How well do first-principles methods describe DyAu2Si2 (I4/mmm)?

### Volume
| source | value | notes |
|---|---|---|
| DFT-r2SCAN | 18.28 Å³/atom | calculated |
| measured | 18.06 Å³/atom | diffraction |